PET-OMat-S (machine-learned potential) predicts that AlFe2InSc4 (Pmmm, orthorhombic) (remark: without LO-TO splitting) has a highest Γ-point phonon frequency of 308 cm^-1.
GFN1-xTB (tight binding) gives Ge7Si (P3m1) (+3% biaxial strain in the (0001) plane) a volume of 25.1 A^3/atom.
LAK predicts that rock-salt MnTe (remark: not the ground state; without LO-TO splitting) has a highest Γ-point phonon frequency of 90 cm^-1. Experimentally, MnTe (F-43m) has a highest zone-centre phonon of 190 cm⁻¹ (film, 17 K, Raman scattering).
PBEsol predicts that fluorite O2Zr (remark: without LO-TO splitting) has a highest Γ-point phonon frequency of 566 cm^-1. Experimentally, O2Zr (monoclinic, P21/c) has a highest zone-centre phonon of 753 cm⁻¹ (powder, Raman spectroscopy).
PW91 gives AgSn2 (Fm-3m, cubic) an average DOS within approximately ±0.2 eV of the Fermi level of 0.559 states/eV per atom.
PET-OMat-S (machine-learned potential) gives FeRhPdNi (Pmmm) a G_VRH of 83.28 GPa, a VRH-averaged elastic modulus E of 212.5 GPa, a Poisson's ratio from the Hill-averaged bulk and shear moduli of 0.276, a vL (polycrystal) of 5.147 km/s, an isotropic aggregate VS of 2.863 km/s and an elastic-constant Debye temperature TD of 401.3 K.
r2SCAN predicts that Li2NbO6V (R-3, rhombohedral) (in the Li2TaNbO6 lattice) has an electron band mass of 0.57 m₀.
PBE predicts that Co8Ge3Si (P-6m2, hexagonal) has a magnetic moment of 0.01 Bohr magnetons per atom.
PBEsol+D3 predicts that 2H-S2Sn (P-3m1, trigonal) (+1% [1-100] uniaxial strain) has a volume of 21.8 A^3/atom.
r2SCAN predicts that InIrK (F-43m, cubic) has a calculated band-gap energy of 0.00 eV.
optB88-vdW predicts that Ge2Li2MgSn (R3m, rhombohedral) has a calculated band-gap energy of 0.00 eV.
PBEsol predicts that beta-AlLi (remark: without LO-TO splitting) has a highest Γ-point phonon frequency of 368 cm^-1.
PET-OMat-S (machine-learned potential) predicts that Al7N8Sc (Cm, monoclinic) (+1.5% shear, axes [100] and [001]) has a strain energy Es of 0.767 meV atom⁻¹ and a τ of 1.508 GPa.
PBE gives GeHf2O6 (C222, orthorhombic) (biaxially strained by +1% in the (100) plane) a unit-cell edge length a of 5.990 angstrom, a lattice constant b of 10.29 angstrom, a cell length c of 6.636 angstrom, a calculated density of 4.267 g/cc, a mean nearest-neighbour distance of 1.854 angstrom and a minimum distance from Ge to its nearest neighbors of 1.772 angstrom.
PBE+U gives F5KMnPt (Imma, orthorhombic) a magnetic moment of 0.00 Bohr magnetons per atom.
PBE+D3 gives Hg4S2SeTe (P3m1, trigonal) (P3m1 ordering, 40% unlike pairs) a ΔE relative to the P3m1 ordered structure (20% unlike pairs) of -0.169 meV atom⁻¹.
PBEsol gives CuAu-ordered GaInSb2 a volume of 31.4 A^3/atom.
PBE gives HfO6Zr2 (I4/mmm, tetragonal) a unit-cell edge length a of 3.611 angstrom, a cell length c of 15.32 angstrom, a calculated density of 7.595 g/cc, a mean nearest-neighbour distance of 2.209 angstrom, a minimum distance from O to its nearest neighbors of 2.205 angstrom and a maximum first-shell O–neighbour separation r_max of 2.216 angstrom.
PBEsol gives CrSe (P6_3mc, hexagonal) a magnetic moment of 2.00 Bohr magnetons per atom.
HSE03 predicts that InS3Sb (C2/m, monoclinic) has a calculated band-gap energy of 0.00 eV.
MACE-MPA-0 (machine-learned potential) gives Mg2Sb2Sr (P-3m1, trigonal) a volume of 30.7 A^3/atom. In experiments on Mg2Sb2Sr (P-3m1), the volume is 29.96 Å³/atom (diffraction).
PBEsol predicts that B2Te5 (I4/m, tetragonal) has a calculated direct band gap of 0.896 eV.
PBE gives Al10Ni2Sc (Cmcm, orthorhombic) a volume of 15.5 A^3/atom.
PBEsol predicts that CdZnS2 (R3m) (-0.5% biaxial strain in the (10-10) plane) has a lowest zone-center optical phonon frequency (negative if imaginary) of 52.61 cm^-1.